Calculated properties

Formula, Symmetry, Case, Method, Calculated minimum direct band gap [eV], observed
hexagonal BN, -, "(0001) biaxial strain, ε = -4.5%", HSE06@PBE, 5.216, "BN (hexagonal layered, P63/mmc): smallest direct gap 6.36 eV (film, 300 K, photocurrent excitation spectroscopy)"
Pb2HfTiO6, Fm-3m, -, HSEsol, 3.519, -
Ba3SnHf2O9, P4/mmm, at 1.5 GPa, HSE06@PBE, 4.642, -
Al₆C₃N₂, R3̄m, -, HSE06, 1.270, -
HfSrBaS₄, Cmmm, "(001) biaxial strain, ε = +1%", M08-HX, 3.996, -
Zn₄Cd₃SSe₆, Cm, -, CAM-B3LYP, 4.583, -
ZnPb₃SSe₃, Cm, lattice fixed to that of Pb₃CdSSe₃, rSCAN, 0.954, -
ScLuLa₂O₆, P6̄m2, -, HSEsol, 2.968, -
GaInRb₂As₂O, Cm, -, rev-vdW-DF2, 0.780, -
InSeBr, P6₃mc, -, r2SCAN+D3(BJ), 2.135, -
LuKO₂, P6₃/mmc, 20 GPa, rSCAN, 4.510, -
wurtzite AlAs, P63mc, "+2% uniaxial strain along [0001], other dimensions held", PBE0@PBE, 3.142, unstrained AlAs (F-43m): smallest direct gap 3.0 eV (approximate)